formula & symmetry & case & functional & remark & result & experiment \\
\hline
orthorhombic CsSm2CuSe4 & Cmcm & (131) surface & r2SCAN+rVV10 & - & specific surface energy 0.60 J m-2 & - \\
cubic K2Ni2O3 & I213 & - & r2SCAN+U & - & calculated minimum direct band gap 1.55 eV & - \\
hexagonal LuMgCu & P-62m & - & r2SCAN meta-GGA & - & calculated E_gap 0.00 eV & - \\
hexagonal Sc2Ni3Si & P63/mmc & (10-12) surface & RPBE & on (10−12), next to Ni and Sc & dissociative adsorption barrier of gas-phase N2 (RPBE) 0.60 eV; activation barrier Ea for N2(ads) dissociation calculated with the RPBE functional 1.11 eV; RPBE energy of the N2 dissociation transition state relative to the gas-phase molecule and clean surface 0.60 eV; RPBE energy of N2 fragments coadsorbed on neighboring sites -0.18 eV & - \\
ZnBeS2 & Pna21 & - & HSE06 hybrid DFT & - & valence-band Nv*K* at the HSE06 level 0.9; smallest principal hole effective mass (HSE06) 0.85 mₑ; largest principal hole effective mass (HSE06) 1.47 mₑ; minimum same-k energy spacing between the topmost valence band and the next near the valence band maximum in HSE06 0.04 eV; assured HSE06 complexity factor for holes 0.9; assured valence-band density of states effective mass at the HSE06 level 1.01 mₑ & - \\
CaReO4 & Cmcm & (010) surface & r2SCAN meta-GGA & - & specific surface energy 0.64 J m-2 & - \\
orthorhombic barium metasilicate & - & - & r2SCAN meta-GGA & - & net magnetization 0.00 Bohr magnetons per atom & - \\
tetragonal Sc2Fe3Si5 & P4/mnc & - & r2SCAN meta-GGA & - & compression modulus 159 GPa & - \\
rhombohedral Cs2SnGeBr6 & R3 & (0001) surface & r2SCAN+rVV10 & - & specific surface energy 0.26 J m-2 & - \\
orthorhombic Sr3Ni4Ir2As6 & Immm & - & r2SCAN meta-GGA & - & calculated E_gap 0.00 eV & - \\
Na2Bi2Ti3O10 & Pc & (010) surface, against: CdTe & HSE06, as a correction to r2SCAN+rVV10 & a learned potential puts a cut that couldn't be used 0.40 J/m² lower & HSE06 depth of the valence band maximum below the vacuum level 6.67 eV; HSE06 electron affinity 2.64 eV & - \\
rhombohedral InW3Re3S8 & R3 & - & r2SCAN+rVV10 & - & net magnetization 0.00 Bohr magnetons per atom & - \\
BaLaPd4GeSi3 & P4/nmm & (106) surface & DFT (PBEsol) & - & E_vac − EF 3.67 eV & - \\
triclinic Ni6IrZn3Al2 & P1 & - & r2SCAN meta-GGA & - & shear modulus μ 80 GPa; Young's modulus E 210 GPa & - \\
trigonal Ca23HgSb8(BO3)8 & P3m1 & - & r2SCANh & - & calculated band gap including spin-orbit coupling 1.14 eV; density ρ 3.64 g/cm3; formation energy with respect to competing phases 15 meV per atom & - \\
BaScGa & P-62m & - & DFT (PBEsol) & - & shear modulus μ 13 GPa; Young's modulus E 36 GPa & - \\
monoclinic Cs6Sb2Se7 & P21 & (001) surface & HSE06, as a correction to r2SCAN+rVV10 & - & HSE06 depth of the valence band maximum below the vacuum level 3.92 eV; EA (HSE06, most stable surface) 1.64 eV & - \\
tetragonal ErSnTe & P4/nmm & - & DFT (PBEsol) & - & ΔEf -0.98 eV/atom & - \\
cubic strontium germanate & - & - & HSE06 hybrid DFT & - & calculated minimum direct band gap 2.73 eV; calculated band gap including spin-orbit coupling 2.01 eV & smallest direct gap = 3.5 eV (cubic perovskite), band gap = 2.7 eV (cubic perovskite) \\
tetragonal Cs2RbMg2Cl7 & I4/mmm & - & r2SCAN+rVV10 & - & density ρ 3.20 g/cm3; formation energy with respect to competing phases 9 meV per atom; E_coh 3.60 eV/atom & - \\
rhombohedral Ba2Cu2Te & R-3m & - & DFT (PBEsol) & - & ΔEf -0.61 eV/atom & - \\
Ba15EuNi16O32 & Pm & - & r2SCAN+U & - & density ρ 6.08 g/cm3; formation energy with respect to competing phases 45 meV per atom & - \\
hexagonal Pa2UTa3C6 & P63/mcm & - & r2SCAN meta-GGA & - & highest magnetic moment on any atom 1.02 Bohr magnetons; magnetization 0.09 T; Fermi-level spin polarization magnitude 50 %; energy by which FM order is favored over the best competing order 17 meV per magnetic atom & - \\
monoclinic Ta4Se9 & Cm & spin-unpolarized & r2SCAN+D4 & - & calculated E_gap 0.00 eV & - \\